Calculated properties

We ran r2SCAN on CaFeF6 in R-3 and found that its average nearest-neighbor distance is 1.888 Å and its mean Ca-site bond distance (CN = 6) is 2.263 Å.

We ran PBEsol on LiNa5O6 in R32, rhombohedral (remark: doubtful: the cell and its end members may not have kept one structure) and found that its alloy formation enthalpy from the P-6m2 parent compounds LiO and NaO is 65.10 meV atom⁻¹.

When In2AuSrGe in I4mm, tetragonal is calculated with PBEsol, the lowest optical-branch frequency at the BZ center (negative for an imaginary mode) is 52.75 cm-1.

When Bi2AuNi in P-3m1, trigonal is calculated with r2SCAN (remark: doubtful: differences from other cells or methods may come from unequal k-meshes, smearings or other settings; without LO-TO splitting), the ω_max(Γ) is 171 cm-1.

When ordered Cd0.5Hg0.5Se0.25Te0.75 in P3m1, trigonal is calculated with PBEsol, the V/N is 32.9 Å³/atom.

We ran PBE0-1/3 on ordered In0.5Ga0.5S0.5Se0.5 in Cm, monoclinic and found that its theoretical lowest direct band-gap energy E_dir is 2.352 eV.

When AlSc6N7 in Immm, orthorhombic (-0.8% biaxial strain in the (001) plane) is calculated with PET-OMAD-S (machine-learned potential), the lowest optical-branch frequency at the BZ center (negative for an imaginary mode) is 126.2 cm-1.

When yttrium oxytelluride in I4/mmm, tetragonal (-0.8% uniaxial strain along [100]) is calculated with SCAN0, the theoretical bandgap is 2.52 eV.

When ordered In0.5Sc0.5N in I-42d, tetragonal (on the lattice of InGaN2) is calculated with GW (G0W0 from r²SCAN), the theoretical lowest direct band-gap energy E_dir is 3.698 eV.

We ran HISS on ordered Mg0.25Hg0.75S0.5Te0.5 in R3m, rhombohedral (remark: doubtful: the gap is so narrow that the bands may be inverted) and found that its electron effective mass m* is 0.07 m_0.

We ran r2SCAN on CuLaAl in P4/nmm, tetragonal and found that its mass per unit volume is 5.984 g/cc, its average nearest-neighbor distance is 2.745 Å, its lattice parameter a is 4.231 Å, its c-axis length is 7.114 Å and its mean Al-site bond distance (CN = 8) is 2.758 Å.

We ran HSE06 on SnHgSe2 in P63mc and found that its theoretical lowest direct band-gap energy E_dir is 1.218 eV.

In the lab, Zn0.5Cd0.5S0.5Se0.5 (wurtzite, P63mc) shows a band gap of 2.43 eV (film, 300 K, optical transmission). We ran HSE06 on ordered Zn0.5Cd0.5S0.5Se0.5 in Cm, monoclinic (+1% biaxial strain in the (001) plane) and found that its theoretical bandgap is 2.14 eV.

Measurements on GaN (wurtzite, P63mc) find a band gap of 3.45 eV (298 K). We ran HSE06 on rock-salt gallium mononitride and found that its theoretical bandgap is 1.86 eV.

When SnBeSSe in P3m1, trigonal is calculated with r2SCAN (remark: doubtful: it relaxed to a cell whose proportions differ from the given one's by over 8%), the V/N is 26.6 Å³/atom.

When 3R-CuLaO2 (-2.4% biaxial strain in the (0001) plane) is calculated with HSE06, the lowest optical-branch frequency at the BZ center (negative for an imaginary mode) is 118.4 cm-1.

When CaPbSe2 in P4/mmm is calculated with r2SCAN (remark: without LO-TO splitting), the ω_max(Γ) is 160 cm-1.

When Tl2PdHgI6 in C2/m is calculated with r²SCAN+SOC, the theoretical bandgap is 1.23 eV.

When zinc metasilicate in Amm2, orthorhombic (on the lattice of ZnGeO3) is calculated with evGW0@r²SCAN, the theoretical lowest direct band-gap energy E_dir is 5.830 eV.

We ran PBEsol on LiAgGa2Se4 in I-4 (remark: doubtful) and found that its static dielectric constant ε0 is 10.2.

We ran PBEsol on MoV2O8 in Cmm2, orthorhombic (remark: doubtful) and found that its mean clamped-ion dielectric constant is 6.430 and its isotropically averaged refractive index n(λ → ∞) is 2.536.

We ran PET-OMat-S (machine-learned potential) on Al2AgCuCo4 in Cmmm, orthorhombic (+4.5% biaxial strain in the (001) plane, other dimensions held) and found that its lowest optical-branch frequency at the BZ center (negative for an imaginary mode) is 11.21 cm-1.

When ZnCa4O5 in I4, tetragonal (+3.6% shear strain between [001] and [110]) is calculated with PBEsol, the lowest optical-branch frequency at the BZ center (negative for an imaginary mode) is 100.4 cm-1.

When BrCl in Cmcm is calculated with PBE0, the theoretical lowest direct band-gap energy E_dir is 4.056 eV.